{"formula": "Hf-Ir-In compound HfIrIn5", "sg": "P4/mmm", "xc": "MS-PBEl", "calculated E_gap [eV]": 0.00}
{"formula": "Sc6SeTe8", "sg": "P3m1", "case": "+2% biaxial strain in the (0001) plane, other dimensions held", "xc": "HSE06", "calculated E_gap [eV]": 1.28}
{"formula": "copper indium telluride CuInTe2", "sg": "Pmn2_1", "case": "+3% biaxial strain in the (001) plane", "xc": "HSE06", "calculated E_gap [eV]": 0.44, "experiment": "unstrained CuInTe2 (I-42d): band gap = 1.06 eV"}
{"formula": "tin platinum sulfide SnPtS4", "sg": "P3m1", "case": "-1% biaxial strain in the (0001) plane", "xc": "B3LYP", "calculated E_gap [eV]": 1.92}
{"formula": "ordered Sn1.5Si1.5C4", "sg": "R3m", "case": "at 3 GPa", "xc": "PBEsol", "calculated E_gap [eV]": 0.00}
{"formula": "Ta-Cr-Ir compound TaCrIr6", "sg": "P4/mmm", "xc": "PBEsol", "calculated E_gap [eV]": 0.00}
{"formula": "Cd3MnS3Se", "sg": "P4/mmm", "xc": "vdW-DF2", "remark": "not the ground state", "calculated E_gap [eV]": 0.00}
{"formula": "silver copper indium sulfide AgCuIn2S4", "sg": "I-42m", "case": "+3.38% shear strain between [001] and [110]", "xc": "HSE06", "calculated E_gap [eV]": 1.20}
{"formula": "ordered ZrSe1.6Te0.4", "sg": "P3m1", "xc": "HSE06", "calculated E_gap [eV]": 0.00}
{"formula": "HfNbAg", "sg": "I4mm", "xc": "MS-PBEl", "calculated E_gap [eV]": 0.00}
{"formula": "Sn6H16O4P2", "sg": "P-1", "case": "+1.5% biaxial strain in the (100) plane", "xc": "HSE06+D3", "calculated E_gap [eV]": 3.52}
{"formula": "niobium phosphide Nb3P2", "sg": "P4/mbm", "xc": "HSE06", "calculated E_gap [eV]": 0.00}
{"formula": "Cr-Ru compound Cr3Ru7", "sg": "C2/m", "xc": "HSE06", "calculated E_gap [eV]": 0.00}
{"formula": "Sc-Pt-Ni-Sn compound Sc4PtNi2Sn", "sg": "R-3m", "xc": "HSEsol", "calculated E_gap [eV]": 0.00}
{"formula": "Ag-Cu compound Ag7Cu", "sg": "Cmmm", "xc": "HISS", "calculated E_gap [eV]": 0.00}
{"formula": "calcium silver selenide CaAg2Se2", "sg": "P-3m1", "xc": "HSE06", "calculated E_gap [eV]": 1.51}
{"formula": "Fe-Ni-Pd compound Fe2Ni5Pd5", "sg": "Pmmm", "case": "Pmmm order with 67% unlike pairs", "xc": "r2SCAN", "calculated E_gap [eV]": 0.00}
{"formula": "SrPb5Te6", "sg": "C2/m", "case": "-1.5% biaxial strain in the (001) plane", "xc": "LDA", "calculated E_gap [eV]": 1.04}
{"formula": "lead hafnium oxide Pb2Hf7O16", "sg": "R-3", "xc": "HSE06", "calculated E_gap [eV]": 4.52}
{"formula": "Sr2CoO3H", "sg": "Immm", "xc": "HSE06", "calculated E_gap [eV]": 0.00}
{"formula": "Ag2HgSiSe2Te2", "sg": "Pm", "xc": "PBEsol", "calculated E_gap [eV]": 0.00}
{"formula": "zinc tungsten oxide ZnWO4", "sg": "P1", "xc": "HSE06", "calculated E_gap [eV]": 2.95}
{"formula": "calcium palladium germanide CaPd3Ge", "sg": "Imma", "case": "on the lattice of BaPd3Ge", "xc": "r2SCAN-L", "calculated E_gap [eV]": 0.00}
{"formula": "hafnium bismuth arsenide Hf6Bi2As", "sg": "P-62m", "case": "on the lattice of Hf6Sb2As", "xc": "HISS+SOC", "calculated E_gap [eV]": 0.00}
{"formula": "ordered Mg0.25Cd0.25Zn0.25Hg0.25Te", "sg": "Pmm2", "case": "+1% uniaxial strain along [010]", "xc": "r2SCAN", "calculated E_gap [eV]": 1.08}
{"formula": "barium yttrium sulfide Ba2Y2S5", "sg": "Ima2", "xc": "B3LYP", "calculated E_gap [eV]": 3.37}
{"formula": "cesium copper zinc selenide CsCuZnSe2", "sg": "Cmme", "xc": "GW (G0W0 from r2SCAN)", "calculated E_gap [eV]": 2.94}
{"formula": "VSn2PtS8", "sg": "P2/m", "case": "-3.6% uniaxial strain along [100]", "xc": "r2SCAN+SOC", "calculated E_gap [eV]": 0.00}
{"formula": "Co-Ni-Cu compound Co3NiCu2", "sg": "P4mm", "case": "-0.5% biaxial strain in the (001) plane", "xc": "PBEsol+DMFT", "calculated E_gap [eV]": 0.00}
{"formula": "In3Ga3PAs5", "sg": "R3", "case": "+1% uniaxial strain along [0001]", "xc": "r2SCAN0", "calculated E_gap [eV]": 1.36}
{"formula": "RhNi7", "sg": "Fm-3m", "case": "-2.4% biaxial strain in the (001) plane, other dimensions held", "xc": "HSE06", "calculated E_gap [eV]": 0.00}
{"formula": "Ag2CdPbS3Te", "sg": "Cm", "xc": "r2SCAN", "calculated E_gap [eV]": 0.00}